{"formula": "ordered TlBr0.5Cl0.5", "sg": "No. 123", "xc": "PBE", "theoretical band gap [eV]": 1.71}
{"formula": "Ru5Si3", "sg": "No. 55", "case": "ε_[001] = -1.2%, uniaxial", "xc": "LDA", "theoretical band gap [eV]": 0.00}
{"formula": "SrMgHfTiO6", "sg": "No. 216", "xc": "HSE06", "theoretical band gap [eV]": 2.95}
{"formula": "paraelectric LiNbO3", "sg": "No. 167", "case": "P = 10 GPa", "xc": "PBEsol", "theoretical band gap [eV]": 2.68, "lab value": "LiNbO3 (ferroelectric, congruent, R3c) at ambient pressure: optical gap 3.94 eV (UV-VIS absorption)"}
{"formula": "Ba2HfZrP4", "sg": "P4mm", "xc": "PBEsol", "theoretical band gap [eV]": 0.00}
{"formula": "ordered Sn0.375Si0.125Ge0.5", "sg": "No. 8", "case": "under biaxial strain of -0.5% in the (001) plane", "xc": "WC", "theoretical band gap [eV]": 0.00}
{"formula": "Ta2O5", "sg": "No. 59", "case": "ε_[010] = -2.25%, uniaxial", "xc": "RPBE", "theoretical band gap [eV]": 2.49, "lab value": "unstrained Ta2O5 (Amm2): band gap 4.0 eV (powder, diffuse reflectance)"}
{"formula": "YBi2O4Cl", "sg": "No. 123", "case": "ε_[001] = +2.25%, uniaxial", "xc": "HSE06@PBE", "theoretical band gap [eV]": 2.55, "lab value": "unstrained YBi2O4Cl (P4/mmm): band gap 2.5 eV (powder, diffuse reflectance)"}
{"formula": "SrAl4", "sg": "No. 139", "case": "under biaxial strain of +1.5% in the (110) plane", "xc": "PW91", "theoretical band gap [eV]": 0.00}
{"formula": "AlLuO3", "sg": "No. 156", "xc": "GW (G₀W₀@PBE)", "remark": "doubtful", "theoretical band gap [eV]": 1.82}
{"formula": "GeSi5N8", "sg": "I-4", "case": "+0.75% biaxial strain in the (100) plane", "xc": "HSE06@PBE", "theoretical band gap [eV]": 5.00}
{"formula": "SrIn2SbP", "sg": "P63mc", "case": "+1.5% uniaxial strain along [0001]", "xc": "PBE0@PBE", "remark": "doubtful: the step to a band edge, which was taken from another method's bands, may not hold here", "theoretical band gap [eV]": 0.52}
{"formula": "In3GaSe3S", "case": "two-dimensional (2D) nanosheet, in-plane strain: +0.75%, biaxial", "xc": "LDA", "theoretical band gap [eV]": 1.45}
{"formula": "GeSi2O6", "sg": "No. 5", "xc": "GW (G₀W₀@PBEsol)", "theoretical band gap [eV]": 7.42}
{"formula": "BaAlSiH", "sg": "P3m1", "xc": "LDA", "theoretical band gap [eV]": 0.56}
{"formula": "rutile-type CoF2", "case": "[100]–[001] shear strain: +4.5%", "xc": "PBEsol", "remark": "doubtful: the gap is so narrow that the bands may be crossed or inverted", "theoretical band gap [eV]": 0.03}